Simulation summary

crystal; space group; system; functional; remark; result; expt.
triclinic C14H6Br2O2; P-1, no. 2; at 8 GPa; LDA; doubtful; hole effective mass mh* harmonically averaged over directions 3.020 m_e; -
rhombohedral aluminum molybdenum oxide (Al6MoO12); R-3, no. 148; -; HSE06; -; volume per atom 9 Å³/atom; -
cubic CuIn3 intermetallic; Pm-3m, no. 221; -; r2SCAN; -; "a-axis lattice constant 4.428 Å; ρ 7.803 g/cm3; average nearest-neighbor distance 3.131 Å"; -
tetragonal scandium iron tin germanide (Sc2FeSn4Ge2); I4/mmm, no. 139; -; HSE06; -; calculated energy band gap 0.0 eV; -
tetragonal CaAuZn3 intermetallic; I4mm, no. 107; -; PET-OMat-S (machine-learned potential); -; "Hill-averaged shear modulus GH 12.53 GPa; E_VRH 35.10 GPa; C11 62.86 GPa; C12 51.18 GPa; C13 58.32 GPa; C33 85.77 GPa"; -
rock-salt potassium bromide; -; uniaxial strain ∥ [111]: +3%, transverse dimensions constant; G0W0+BSE; -; "Eb (lowest direct exciton) 0.840 eV; E_opt (first bright exciton) 6.432 eV; refractive index at 589 nm including excitonic effects 1.657"; unstrained KBr (Fm-3m): exciton binding energy 0.7 eV, refractive index 1.54 (at 1550 nm)
orthorhombic indium gallium sulfide (InGaS3); Cmc21, no. 36; -; mTASK; -; calculated direct band gap 3.359 eV; InGaS3 (P61): band gap 2.73 eV (imaging spectroscopic ellipsometry)
orthorhombic Ge2SnSSe2; Imm2, no. 44; -; optB88-vdW; -; volume per atom 24 Å³/atom; -
trigonal molybdenum silicide (Mo2Si); P-31m, no. 162; -; SCAN; -; electronic DOS in a window of about ±0.2 eV centered on the Fermi energy 0.428 states/eV per atom; -
tetragonal Mn2PtIn3 intermetallic; P4/mmm, no. 123; same cell size and shape as Mn2NiIn3; LDA; -; magnetic moment 1.0 μ_B/atom; -
rhombohedral In5N3As2; R3m, no. 160; -; LDA (VWN); -; electronic DOS in a window of about ±0.2 eV centered on the Fermi energy 0.164 states/eV per atom; -
orthorhombic Ag2CaSiS4; Pmn21, no. 31; -1.5% (001) biaxial strain; HSE06; -; "calculated direct band gap 3.230 eV; median of the optical transition energies 7.178 eV"; -
tetragonal Sc2FeIn4Sn2 intermetallic; I4/mmm, no. 139; -; PBEsol; -; softest optical mode frequency at q = 0 (negative if unstable) 43.76 cm-1; -
Ti2Rh3; Immm; -; TASK; -; electronic DOS in a window of about ±0.2 eV centered on the Fermi energy 0.630 states/eV per atom; -
Ba2HfO4; I4/mmm; at 15 GPa; HSE06; -; "shear sound speed (polycrystalline) 2.937 km s⁻¹; Debye temperature ΘD from the average sound velocity 398.0 K"; -
CaTaNbIr3; I4/mmm; -; PBEsol; -; "ρ 14.67 g/cm3; average nearest-neighbor distance 2.740 Å; a-axis lattice constant 4.217 Å; unit-cell parameter c 22.68 Å; mean first-shell distance at the Ir site 2.849 Å"; -